Computed values

BaSrTiSe4 (space group P21/m) / DFT (r2SCAN) / lattice parameter a 7.129 Å / length of lattice vector b 7.070 Å / c lattice constant 8.972 Å / crystallographic density Dx 4.550 g/cm^3 / mean nearest-neighbor separation 2.614 Å / conventional-cell β 108.2 deg
Ga3Se2S (space group P3m1), at 8 GPa / HSE06+D3 / lattice parameter a 3.575 Å / c lattice constant 21.98 Å / crystallographic density Dx 5.448 g/cm^3 / mean nearest-neighbor separation 2.357 Å / shortest S nearest-neighbour distance 2.304 Å / largest S–ligand distance in the first coordination shell 2.305 Å
Sr3MoO6 (space group C2/m), at 5 GPa / hybrid DFT (HSE06) / lattice parameter a 9.930 Å / length of lattice vector b 5.795 Å / c lattice constant 5.917 Å / crystallographic density Dx 5.323 g/cm^3 / mean nearest-neighbor separation 2.064 Å / shortest O nearest-neighbour distance 1.901 Å
bcc SF6 (space group Im-3m), at 2 GPa / HSE06+D3 (remark: doubtful: the pseudopotential, basis or grid may have caused an error) / lattice parameter a 5.558 Å / crystallographic density Dx 2.825 g/cm^3; vs expt.: SF6 (Im-3m) at ambient pressure: a = 5.89 Å (190 K, neutron powder diffraction); SF6 (phase not stated) at ambient pressure: density = 2.863 g/cm³ (77.95 K)
Pb3SnS2Se2 (space group Pmm2) / DFT (r2SCAN) / lattice parameter a 4.255 Å / length of lattice vector b 6.057 Å / c lattice constant 8.603 Å / crystallographic density Dx 7.208 g/cm^3 / mean nearest-neighbor separation 2.933 Å
NbPd2 (space group Immm), at 12 GPa / DFT (r2SCAN) / lattice parameter a 2.773 Å / length of lattice vector b 3.877 Å / c lattice constant 8.265 Å / crystallographic density Dx 11.43 g/cm^3 / mean nearest-neighbor separation 2.752 Å / shortest Nb nearest-neighbour distance 2.753 Å
UCoAl (space group P-62m), +2.25% biaxial strain in the (0001) plane / DFT (PBEsol) / lattice parameter a 6.586 Å / c lattice constant 3.899 Å / crystallographic density Dx 11.02 g/cm^3 / mean nearest-neighbor separation 2.603 Å / shortest Al nearest-neighbour distance 2.490 Å / largest Al–ligand distance in the first coordination shell 3.109 Å; vs expt.: unstrained UCoAl (Fe2P type, P-62m): a = 6.686 Å
Pb6Se5Te (space group C2/m), at 2 GPa / DFT (r2SCAN) / lattice parameter a 19.00 Å / length of lattice vector b 4.358 Å / c lattice constant 8.716 Å / crystallographic density Dx 8.351 g/cm^3 / mean nearest-neighbor separation 3.041 Å / ⟨dNN⟩ (Pb site, 6-fold coordination) 3.082 Å